Calculated properties

formula & space group & system & method & calculated band gap E$_g$ [eV] & measured \\
\hline
La$_2$OSe$_2$ & Pnma & - & vdW-DF-cx & 1.70 & - \\
ordered SnS$_{1.25}$Se$_{0.75}$ & Pm & - & HSE06@PBE & 1.48 & SnS1.25Se0.75 (alloy, P-3m1): optical gap 1.71 eV (300 K, piezoreflectance) \\
monoclinic indium monoselenide & - & nanosheet, 2 layers & HSE06@PBE & 2.11 & InSe (R3m): band gap 1.62 eV (nanostructure, 4 layers, 300 K, Photoluminescence) \\
Ga2AlP3 & P3m1 & (11-20) surface, 3.9 Å film & PBE & 2.02 & - \\